1. Ni8La3 [P-4m2, tetragonal]: r2SCAN mean atomic volume 16.5 A^3/atom
2. BiNaRb2F6 [Fm-3m, cubic]: HSE06 calculated bandgap 6.41 eV
3. GaNi2U [P63/mmc, hexagonal]: r2SCAN calculated bandgap 0.00 eV; vs experiment: band gap = 0 eV (ZrPt2Al type, a metal, no gap)
4. GaBaGeH [P3m1, trigonal]: HSE06 calculated smallest valence-to-conduction band separation at the same k-point 0.86 eV
5. Na3ScO2(N3)2 [R-3m]: HSE06 net magnetic moment μ 0.00 μB/atom
6. IrEuGe3 [I4mm, tetragonal]: r2SCAN mean atomic volume 19.7 A^3/atom
7. Nd2O3 [Pbcn, orthorhombic]: a learned potential, on a structure that the potential relaxed and DFT didn't V_MLIP (MLIP-relaxed geometry, not DFT-relaxed) 15.67 A^3/atom, MLIP formation energy (MLIP-relaxed structure, no DFT relaxation) -3.682 eV atom⁻¹, MLIP energy above competing phases (MLIP-relaxed structure, no DFT relaxation) 57 meV per atom; vs experiment: Nd2O3 (P321): volume = 15.35 Å³/atom (diffraction); Nd2O3 (hexagonal, P-3m1): formation enthalpy = -432.4 kcal/mol (298.15 K)
8. NiBaF6 [R-3m, rhombohedral]: r2SCAN+U ρ_calc 4.78 g/cm^3, E_hull (compound itself excluded from the hull) -99 meV per atom
9. Rh3RuB4 [Pmm2, orthorhombic]: r2SCAN mean atomic volume 10.1 A^3/atom
10. NiNd2O4 [I4/mmm, tetragonal]: r2SCAN linear response width of the magnon spectrum calculated by linear response 187 meV, θ_CW (linear response) -560 K, magnon velocity from linear response 77.1 km s⁻¹, mean-field Néel temperature T_N from linear-response theory 623 K
11. GeF4 [I-43m, cubic]: rev-vdW-DF2 mean atomic volume 16.6 A^3/atom; vs experiment: volume = 16.50 Å³/atom (diffraction)
12. Sn2Ag3LiTe4 [P4mm, tetragonal]: HSEsol calculated smallest valence-to-conduction band separation at the same k-point 0.50 eV, ρ_calc 7.06 g/cm^3, E_hull (compound itself excluded from the hull) 19 meV per atom
13. KO2H3 [P21/c]: HSE06+D3 calculated bandgap 6.43 eV
14. Rb2SeCl6 [Fm-3m, cubic]: PBE mean atomic volume 30.6 A^3/atom; vs experiment: volume = 27.59 Å³/atom (diffraction)
15. RhK4O4 [I4/m, tetragonal], compare: mixture: PBE against the same mixture PBE decomposition energy E_d (compound minus competing-phase mixture) -84 meV per atom
16. defect chalcopyrite Ga2CdTe4: HSE06 with spin-orbit coupling offset of the lowest direct bandgap above the fundamental bandgap (HSE06 hybrid functional with spin–orbit interaction) 0.06 eV, E_g(HSE06) − E_g(HSE06+SOC) 0.31 eV
17. LiCaAlF6 [P31c]: HSE06 calculated bandgap 9.73 eV; vs experiment: LiCaAlF6 (P-31c): band gap = 12.65 eV (single crystal, synchrotron VUV reflection and luminescence excitation spectra)
18. Ni2V7Sb8 [Cm, monoclinic]: r2SCAN ρ_calc 7.11 g/cm^3, E_hull (compound itself excluded from the hull) 72 meV per atom, cohesion energy 3.87 eV atom⁻¹, density of states at the Fermi energy 0.54 per eV per atom
19. In2Bi [P63/mmc]: r2SCAN shear elastic modulus 6 GPa, modulus of elasticity in tension 17 GPa
20. Au2Nb5Si [I4/mcm, tetragonal]: PBE net magnetic moment μ 0.00 μB/atom
21. Zn4Cu3Ru2Sc3 [P4/mmm, tetragonal], no spin: r2SCAN mean atomic volume 14.9 A^3/atom
22. Mn3O6H2 [Cm, monoclinic]: r2SCAN+U formation energy from the elements -1.72 eV atom⁻¹
23. Br [Cmcm, orthorhombic]: r2SCAN+D3 calculated smallest valence-to-conduction band separation at the same k-point 1.76 eV
24. FeRbBrCl2 [I4/mcm, tetragonal]: r2SCAN calculated bandgap 0.89 eV
25. Ti5CAs3 [P63/mcm]: r2SCAN formation energy from the elements -1.01 eV atom⁻¹
26. OsZrSi [P-62m, hexagonal]: r2SCAN bulk modulus B 225 GPa
27. RuCs2O4 [C2/m, monoclinic]: r2SCAN+rVV10 ρ_calc 4.67 g/cm^3, E_hull (compound itself excluded from the hull) 16 meV per atom, cohesion energy 4.32 eV atom⁻¹
28. tetragonal YOCl: HSE06 calculated bandgap 6.43 eV
29. Ag2S [Cmcm]: HSE06 calculated bandgap 1.79 eV; vs experiment: Ag2S (P21/c): band gap = 1.03 eV
30. BeNi2P [Fm-3m, cubic]: r2SCAN formation energy from the elements -0.33 eV atom⁻¹
31. MnPb8O [Pmmn]: r2SCAN mean atomic volume 27.8 A^3/atom
32. Pd6FeC [R-3, rhombohedral]: r2SCAN net magnetic moment μ 0.46 μB/atom